DFT results

Experimentally, Zr2InN (P63/mmc) has a density of 7.53 g/cm³ (theoretical density from lattice parameters). Zr2InN (space group R-3m) was studied in r2SCAN, where its cell parameter a equals 3.282 Å, its lattice parameter c equals 22.48 Å, its ρ equals 7.394 g/cm³ and its ⟨d_NN⟩ equals 2.488 Å.

Mo2PdSi3 (space group Amm2) was studied in SevenNet-l3i5 (machine-learned potential) (remark: doubtful: the cell is unstable against strain in DFT), where its G_H equals 59.58 GPa, its aggregate Young's modulus Y (VRH) equals 160.9 GPa, its ν_H equals 0.350, its longitudinal wave speed c_L in a polycrystal equals 5.859 km/s, its polycrystalline transverse sound velocity equals 2.814 km/s and its elastic Debye temperature θ_D equals 390.2 K.

cerium palladium zinc oxide (Ce2PdZnO6) (space group R-3) was studied in PBEsol+SOC, where its net magnetization equals 0.19 μ_B/atom.

Sn2GeSi5 (space group P3m1) was studied in PBEsol, where its frequency of the lowest Γ-point optical mode (negative values denote imaginary frequencies) equals 44.77 cm⁻¹, its direction-averaged lattice contribution to the thermal conductivity at room temperature equals 30.64 W/m-K, its κ_L perpendicular to c at room temperature equals 36.03 W/m-K, its lattice thermal conductivity κ_L along c at room temperature equals 19.86 W/m-K and its directionally averaged lattice thermal conductivity at room temperature without isotope scattering equals 33.99 W/m-K.

Experiment gives unstrained HfPt3 (P63/mmc) a volume of 15.83 Å³/atom (diffraction). L12 HfPt3 (-2.25% equibiaxial strain in (001)) was studied in PBEsol, where its cell volume per atom equals 15.5 Å^3/atom.

In2Ga3BP6 (space group Pmm2) (lattice parameters set to In2Ga3BAs6 values) was studied in HSE06, where its computed bandgap equals 1.12 eV.

Fr2CuAgTiSe4 (space group C222) was studied in HISS+SOC, where its computed minimum direct band gap equals 3.119 eV, its direction-averaged hole mass m_h (harmonic mean) equals 0.780 m0, its G_H equals 14.82 GPa, its aggregate Young's modulus Y (VRH) equals 36.96 GPa, its ν_H equals 0.247 and its longitudinal wave speed c_L in a polycrystal equals 2.731 km/s.

ordered Hg0.4Zn0.6S0.6Se0.4 (space group R3m) was studied in r2SCAN+D3(BJ), where its direction-averaged hole mass m_h (harmonic mean) equals 0.255 m0.